DFT results

Crystal	Symmetry	Functional	Remark	Result	experimental value
K2CaBeF6	Fm-3m	r²SCAN0	-	computed least direct gap 10.91 eV; density 3.17 g/cm³; energy above competing phases 161 meV/atom	-
cubic Cs2Hg3Sn2	I213, No. 199	HSE06	-	computed least direct gap 0.34 eV	-
cubic SrTiF6	Fm-3m, No. 225	PBE0	-	computed least direct gap 8.02 eV; density 2.63 g/cm³; energy above competing phases -100 meV/atom	-
BaZnOS	Cmcm	HSE06	-	computed least direct gap 3.65 eV; density 5.32 g/cm³; energy above competing phases 2 meV/atom	-
RbLuSe2	P63/mmc	HSE06	-	computed least direct gap 3.61 eV	-
matlockite-type BaClF	-	HSE06	-	computed least direct gap 6.84 eV; density 4.50 g/cm³; energy above competing phases -40 meV/atom	density 4.51 g/cm³ (tetragonal, 291 K)
tetragonal Mn2TaO6	P42nm, No. 102	r²SCAN+U	-	computed least direct gap 0.55 eV	-
GdCuW2O8	P2/c	r²SCAN+U	-	computed least direct gap 1.35 eV	-
tetragonal KTlCl4	I41/a, No. 88	HSE06	-	computed least direct gap 3.67 eV	-
tetragonal Cd5OS4	I-4m2, No. 119	HSE06	-	computed least direct gap 1.74 eV	-
cubic NaZnAl3As4	P-43m, No. 215	HSE06	-	computed least direct gap 1.98 eV	-
monoclinic K4V5O14	C2, No. 5	r²SCAN	-	computed least direct gap 1.22 eV	-
TlCuHg2O4	I4/m	HSE06	-	computed least direct gap 2.16 eV	-
monoclinic LaBiCu2S4	P21, No. 4	r²SCAN	-	computed least direct gap 1.45 eV	-
monoclinic YNBr	C2/m, No. 12	r²SCAN+rVV10	-	computed least direct gap 0.90 eV	-
orthorhombic YBO3	P212121, No. 19	r²SCAN	-	computed least direct gap 5.77 eV	-
tetragonal CaBe(CO3)2	I-42d, No. 122	HSE06	-	computed least direct gap 7.17 eV	-
triclinic Ag3F8	P-1, No. 2	HSE06	-	computed least direct gap 2.13 eV	-
tetragonal Cu2CdCl4	P-42m, No. 111	HSE06	-	computed least direct gap 2.51 eV; density 3.67 g/cm³; energy above competing phases 21 meV/atom	-
orthorhombic Fe2CrO4	Imma, No. 74	r²SCAN+U	-	computed least direct gap 1.77 eV	-
monoclinic Rb2CuAuSe2	P2/m, No. 10	HSE06	-	computed least direct gap 2.36 eV	-
orthorhombic CsPrHgSe3	Cmcm, No. 63	HSE06	4f levels left out	computed least direct gap 2.24 eV	-
rhombohedral RbRhS2	R-3m, No. 166	PBE	-	computed least direct gap 1.18 eV	-
tetragonal ordered Mg0.4Hg0.2Zn0.4Se	I-4m2, No. 119	HSE06	-	computed least direct gap 1.92 eV	-
trigonal RaSn2	P-3m1, No. 164	HSE06	-	computed least direct gap 0.55 eV	-
tetragonal NaBaAgS2	I-4m2, No. 119	HSE06	-	computed least direct gap 2.39 eV; density 4.69 g/cm³; energy above competing phases 114 meV/atom	-
rhombohedral Be6O3N2	R3m, No. 160	PBE	-	computed least direct gap 5.06 eV	-
orthorhombic K2TlVO4	Ccc2, No. 37	HSE06	-	computed least direct gap 2.89 eV	-
trigonal Li5(CN2)N	P3m1, No. 156	HSE06	-	computed least direct gap 3.69 eV	-
monoclinic BaBr2·2H2O	C2/c, No. 15	HSE06	-	computed least direct gap 5.72 eV	-
monoclinic CdS2O7	P21, No. 4	HSE06	-	computed least direct gap 6.34 eV	-
orthorhombic perovskite BaZrS3	-	r²SCAN+rVV10	-	computed least direct gap 1.33 eV	band gap 1.78 eV (powder, diffuse reflectance)